Computed values

Crystal & Space group & Case & observed & Method & Remark & Result \\
\hline
NaAuS2 & Pmmm & - & - & PET-OMat-S (machine-learned potential) & - & ΔHf -0.46 eV per atom \\
Mg4AuAg2 & R-3m & - & - & r2SCAN & - & density 6.176 g/cm³; mean NN distance 2.787 Å; lattice parameter along the a axis 4.624 Å; cell length c 22.21 Å; mean Au-site bond distance (CN = 14) 3.003 Å \\
SO3 (sulfur trioxide) & P21/c & - & volume 13.78 Å³/atom (diffraction) & r2SCAN+D3(BJ)+SOC & - & mean atomic volume 13.0 A^3/atom \\
Cd5S2Te3 & I-4m2 & - & - & HISS & - & calculated direct band gap 1.758 eV \\
In5P4As & I-4m2 & - & - & PBEsol & - & ΔHf -0.20 eV per atom \\
CdHgTe2 & R3m & - & - & PBEsol & without LO-TO splitting & highest Γ-point phonon frequency 149 cm⁻¹ \\
Hg2Br3I & Cm & at 0.5 GPa & - & rVV10 & - & lowest zone-centre optic mode frequency (negative when imaginary) 16.54 cm⁻¹ \\
Au2SnSb & R-3m & - & - & PBEsol & - & lattice parameter along the a axis 4.062 Å; cell length c 18.92 Å; density 11.69 g/cm³; mean NN distance 2.826 Å \\